Computed values

Within WC, L12 Zn$_{3}$Ti (Pm-3m, No. 221) (uniaxial [110] strain of -1%) is found to have an electronic DOS in a window of about ±0.2 eV centered on the Fermi energy of 0.759 states/eV per atom and a mean carrier speed at the Fermi energy of 3.543 10⁵ m/s. SnNiTi (F-43m, No. 216) (at the lattice parameters of HfNiSn) was studied in GGA-PBEsol, where its mean nearest-neighbor separation equals 2.613 angstrom and its mean Ti-site bond distance (CN = 4) equals 2.613 angstrom. Co2InSb (P21) (+1.5% uniaxial strain along [001]) was studied in r²SCAN (remark: doubtful: the average over energy may be far from the value at the Fermi level itself, and can even change the other way), where its electronic DOS in a window of about ±0.2 eV centered on the Fermi energy equals 0.561 states/eV per atom. Within r²SCAN, a sheet of MoS2 is found to have an ionization energy of 6.11 eV. PbLi$_{2}$PSb (P4mm, No. 99) was studied in GGA-PBEsol, where its cell volume per atom equals 22.8 Å^3/atom. Sc3Al2InN6 (C2/m) (+3% biaxial strain in the (001) plane) was studied in PBE0, where its computed minimum vertical band gap equals 2.687 eV. MgO (Fm-3m) was studied in vdW-DF-C09, where its cell volume per atom equals 9.5 Å^3/atom. Measurements on it find a volume of 9.28 Å³/atom (77 K, diffraction). HfZrVRe3 (P63mc) (-1.5% biaxial strain in the (0001) plane) was studied in GGA-PBE, where its lattice parameter a equals 5.217 angstrom, its lattice parameter c equals 8.597 angstrom, its mass per unit volume equals 14.41 g/cm³, its mean nearest-neighbor separation equals 2.745 angstrom, its shortest bond length from Zr to its first coordination sphere equals 3.060 angstrom and its largest Zr–ligand distance in the first coordination shell equals 3.224 angstrom. Ga$_{2}$In$_{2}$N$_{3}$As (Pm, No. 6) (uniaxial [100] strain of -1.5%) was studied in GFN1-xTB (tight binding), where its cell volume per atom equals 16.8 Å^3/atom. In$_{2}$GeSiO$_{7}$ (Cm, No. 8) ((001) plane strained biaxially by +3%) was studied in r²SCAN, where its average electron effective mass equals 0.31 m0. Within GGA-PBE, anatase TiO$_{2}$ ((100) plane strained biaxially by -0.8%) is found to have a hole effective mass (harmonic mean over directions) of 1.470 m0, a total energy per atom referenced to zero strain of 1.452 meV atom⁻¹ and an average of the two in-plane principal stresses (tension taken as positive) of -2.265 GPa. When unstrained TiO2 (anatase, I41/amd) is measured, the hole mass is 0.8 m_e. CePd2Si2 (I4/mmm) was studied in GGA-PBEsol, where its maximum local spin moment equals 0.228 μB. Measurements on it find an ordered moment of 0.62 μB (ThCr2Si2-type tetragonal, for Ce, neutron diffraction). CdZr$_{2}$P$_{2}$ (P4mm, No. 99) (pressure: 10 GPa) was studied in GGA-PBEsol, where its electronic DOS in a window of about ±0.2 eV centered on the Fermi energy equals 0.591 states/eV per atom. Within r²SCAN+rVV10, trigonal GeSb$_{2}$Te$_{4}$ is found to have a hole effective mass (harmonic mean over directions) of 0.086 m0. Within LDA (VWN), WMoTe4 (P-6m2) is found to have a computed minimum vertical band gap of 0.923 eV. Zr2Mo2InTe8 (Imm2) (+0.5% biaxial strain in the (001) plane) was studied in MACE-MPA-0 (machine-learned potential), where its total energy per atom referenced to zero strain equals 0.315 meV atom⁻¹ and its average of the two in-plane principal stresses (tension taken as positive) equals 0.341 GPa. Within PET-OMat-S (machine-learned potential), IrO2 (P42/mnm) (-0.75% biaxial strain in the (001) plane) is found to have a total energy per atom referenced to zero strain of 1.576 meV atom⁻¹ and an average of the two in-plane principal stresses (tension taken as positive) of -3.140 GPa. ZrHfF$_{8}$ (C222, No. 21) was studied in HSE06@PBE, where its computed minimum vertical band gap equals 8.474 eV. AlFeLa$_{2}$O$_{6}$ (R-3, No. 148) ((0001) plane strained biaxially by +1.6%) was studied in PET-OMat-S (machine-learned potential), where its total energy per atom referenced to zero strain equals 0.764 meV atom⁻¹ and its average of the two in-plane principal stresses (tension taken as positive) equals 2.254 GPa. YCs$_{2}$AsSe (P-6m2, No. 187) (uniaxial [11-20] strain of +0.8%) was studied in GGA-PBEsol, where its cell volume per atom equals 42.6 Å^3/atom. Within GGA-PBE, PtCo$_{3}$Te$_{4}$ (P2/m, No. 10) is found to have a magnetic moment of 0.14 Bohr magnetons per atom. HfTaSe2Te2 (Cm) was studied in r²SCAN+D3(BJ), where its cell volume per atom equals 26.1 Å^3/atom. AlGa$_{4}$InN$_{6}$ (P3m1, No. 156) (uniaxial [0001] strain of -2%) was studied in revPBE, where its average electron effective mass equals 0.18 m0. Within MACE-MPA-0 (machine-learned potential), SnSi3C2Ge2 (Pmm2) (+3% biaxial strain in the (001) plane) (remark: doubtful: it relaxed to a cell whose proportions differ from the given one's by over 8%) is found to have a cell volume per atom of 17.1 Å^3/atom.